{"compound": "trigonal Ni2CoAl6", "space_group": "#162", "method": "GGA-PBEsol", "mean atomic volume [Å³ per atom]": 13.5}
{"compound": "monoclinic GeHfSn2Si2N8", "space_group": "#6", "method": "HSE03", "remark": "doubtful: it includes the strain energy of another functional's geometry", "energy of mixing ΔE_mix (reference states: GeSn3Si2N8 and GeHf3Si2N8, both in space group Pm) [meV/atom]": -7.542}
{"compound": "cubic PtHfSi", "space_group": "#216", "system": "(110) face, slab thickness = 10.8 Å", "method": "GGA-PBE", "ionisation energy [eV]": 4.09}
{"compound": "monoclinic MoW2S4Se2", "space_group": "#8", "system": "nanosheet, 1 monolayer", "method": "DFT-LDA", "directional harmonic mean hole mass ⟨1/mh*⟩⁻¹ [mₑ]": 0.516}
{"compound": "orthorhombic HInO2", "space_group": "#31", "system": "(100) face, slab thickness = 10.0 Å", "method": "PW91", "electron affinity (EA) [eV]": 4.75}
{"compound": "tetragonal Bi2MnCa", "space_group": "#129", "system": "(100) face, slab thickness = 6.8 Å", "method": "GGA-PBE", "remark": "not the ground state", "DOS within ~0.2 eV of EF [states/eV per atom]": 0.648, "spin polarisation near the Fermi level [%]": 12.33, "highest spin moment of any atom [μB]": 3.055}
{"compound": "orthorhombic BiInNi2", "space_group": "#31", "system": "(100) face, slab thickness = 6.0 Å", "method": "GGA-PBEsol", "WF [eV]": 4.46}
{"compound": "L11 CuPt", "system": "(10-10) face, slab thickness = 6.3 Å", "method": "MEAM (force field)", "surface formation energy [J/m^2]": 1.71}
{"compound": "orthorhombic TiHf2GeO8", "space_group": "#47", "method": "MACE-MPA-0 (machine-learned potential)", "mean atomic volume [Å³ per atom]": 11.5}
{"compound": "orthorhombic Ga3AsN2", "space_group": "#36", "system": "(110) face, slab thickness = 10.3 Å", "method": "PET-OMat-S (machine-learned potential)", "surface formation energy [J/m^2]": 0.68}
{"compound": "orthorhombic Ti2SiGe", "space_group": "#31", "system": "(100) face, slab thickness = 3.7 Å", "method": "rSCAN", "WF [eV]": 4.45}
{"compound": "Hf2ZrTiO8", "space_group": "Pmm2", "system": "N substituting for O (site 6 of 8), 12.5% N", "method": "r²SCANh", "remark": "doubtful", "calculated widest band gap in the vicinity of the Fermi level [eV]": 1.091}
{"compound": "hexagonal Fe2SeTe", "space_group": "#187", "method": "GGA-PBE", "magnetic moment [Bohr magnetons per atom]": 1.12}
{"compound": "orthorhombic InAu3", "space_group": "#59", "method": "GGA-PBEsol", "a [Å]": 4.711, "b-axis length [Å]": 5.927, "c-axis length [Å]": 5.128, "density ρ [g/cm³]": 16.37, "mean nearest-neighbor separation [Å]": 2.899, "minimum distance between any two atoms [Å]": 2.895, "observed": "a = 4.746, b = 5.864, c = 5.168 Å (X-ray diffraction, on the paper's own axes)"}
{"compound": "Sn2Ge2TeSe3", "space_group": "Cm", "method": "HSE", "remark": "doubtful: it includes the strain energy of another functional's geometry", "energy of mixing ΔE_mix (reference states: SnGeTe2 and SnGeSe2, both in space group Pm) [meV/atom]": -4.661}
{"compound": "SnSb2Te4", "space_group": "R-3m", "method": "rev-vdW-DF2", "ΔEf [eV/atom]": -0.18, "observed": "formation enthalpy = -143.6 kJ/mol (powder, 298 K, EMF of concentration cells)"}
{"compound": "wurtzite AlP", "space_group": "P63mc", "system": "(10-10) surface, 6.7 Å film", "method": "HSE06@PBE", "ionisation energy [eV]": 6.24}
{"compound": "tetragonal Al3GaN4", "space_group": "#111", "system": "substitutional Sn on the Ga site (Sn_Ga), (001)-oriented, in-plane biaxial strain of -3%, 1 of 4 sites doped", "method": "GGA-PBE", "calculated widest band gap in the vicinity of the Fermi level [eV]": 3.079, "calculated E_gap (HOMO-LUMO) [eV]": 0.000, "observed": "Al0.75Ga0.25N (alloy, wurtzite, P63mc): band gap = 5.25 eV (film, 300 K, deep-UV photoluminescence)"}
{"compound": "cubic HfOS", "space_group": "#198", "system": "(001) face, slab thickness = 5.6 Å", "method": "DFT-LDA", "calculated band gap [eV]": 2.51}
{"compound": "La2SnS5", "space_group": "Pbam", "method": "GGA-PBE", "mean atomic volume [Å³ per atom]": 22.8}
{"compound": "trigonal Bi2Mg2Ca", "space_group": "#164", "method": "r²SCAN", "a [Å]": 4.745, "c-axis length [Å]": 7.702, "observed": "a = 4.73, c = 7.68 Å (diffraction)"}
{"compound": "orthorhombic SiO2", "space_group": "#20", "system": "(110) face, slab thickness = 13.1 Å", "method": "GGA-PBEsol", "electron affinity (EA) [eV]": 4.85, "observed": "SiO2 (amorphous): electron affinity = 0.9 eV (300 K, approximate)"}
{"compound": "orthorhombic Zn3MgF8", "space_group": "#71", "method": "GGA-PBEsol", "mean nearest-neighbour (NN) distance of zinc for a coordination number of 6 [Å]": 2.038}
{"compound": "ZrTiO4", "space_group": "C2/m", "system": "(100) surface, 6.1 Å film", "method": "GGA-PBEsol", "ionisation energy [eV]": 7.64}